When Co1 Hf1 In1 Ir1 (110) in F-43m (thickness t = 4.5 Å) is calculated with SevenNet-l3i5 (machine-learned potential), the surface energy σ is 1.31 J/m2.
When the (11-20) surface of Ga3BN2P2 in P3m1 (8.3 Å film) is calculated with HSE, the calculated energy gap is 1.57 eV.
When Co1 Cu2 Zr1 in I4/mmm is calculated with EAM (force field) (remark: doubtful: it relaxed to a cell whose proportions differ from the given one's by over 8%), the shear modulus (VRH average) is 24.85 GPa, the Hill Young's modulus E_H is 70.20 GPa, the C11 is 148.6 GPa, the C12 is 146.1 GPa, the C13 is 112.5 GPa and the C33 is 164.4 GPa.
We ran MACE-MPA-0 (machine-learned potential) on B1 Ni6 Y2 in Fm-3m and found that its E_f is -0.38 eV per atom.
We ran GGA-PBEsol on a neutral aluminum vacancy (14-fold site) in Al3 Pt1 Ru2 in Cmmm (24-atom supercell, referenced to the pure elements) and found that its E_form is 4.54 eV.
When tin substituting for lead in Pb1 Rb2 S4 Th1 in P2/m (1 of 4 replaced) is calculated with r²SCAN, the substitutional energy is 0.63 eV.
We ran r²SCAN on a neutral O vacancy (3-fold site) in InAsO4 in Cmcm (36-atom cell) and found that its largest host-atom relaxation distance is 0.249 angstrom.
When Ca1 Ge1 Pd2 Si1 in I4mm is calculated with r²SCAN, the average DOS within approximately ±0.2 eV of the Fermi level is 0.496 states/eV per atom.
We ran r²SCAN on a neutral phosphorus vacancy (site 3 of 6) in As1 Ga3 In4 P6 in Imm2 (28-atom supercell, referenced to the pure elements) and found that its E_form is 2.72 eV.
When tin substituting for antimony in Cd1 O6 Sb2 in P-31m (1 of 6 replaced) is calculated with GGA-PBEsol, the calculated max. energy gap near E_F is 1.424 eV and the calculated energy separation between the highest filled and lowest empty states is 0.000 eV. Experimentally, undoped Cd1 O6 Sb2 (P-31m) has a band gap of 3.48 eV (powder, diffuse reflectance).
When a neutral Li vacancy (next to 3 As, 1 Li and 2 Na) in Cs2NaLi3As2 in Pm (32-atom cell) is calculated with r²SCAN, the calculated max. energy gap near E_F is 1.059 eV and the calculated energy separation between the highest filled and lowest empty states is 0.000 eV.
When Co2Pt4Ni3 in C2/m is calculated with r²SCAN, the average DOS within approximately ±0.2 eV of the Fermi level is 0.759 states/eV per atom, the spin polarization ratio near the Fermi energy is -60.20 % and the largest atomic spin magnetic moment is 2.154 Bohr magnetons.
When Ni2 Si2 Ti1 W1 (010) in P21/m (thickness t = 7.2 Å) is calculated with PET-OMat-S (machine-learned potential), the surface energy σ is 2.53 J/m2.
We ran r²SCAN on Mo3 Os2 Te8 W1 in P1 and found that its electron effective mass is 0.75 mₑ.
When Cu2 Ir1 Rh3 Sc6 in Cm is calculated with SOGGA, the calculated energy gap is 0.00 eV.
When Ge2 Y3 (100) in P4/mbm (thickness t = 3.8 Å) is calculated with GAM, the average DOS within approximately ±0.2 eV of the Fermi level is 1.662 states/eV per atom.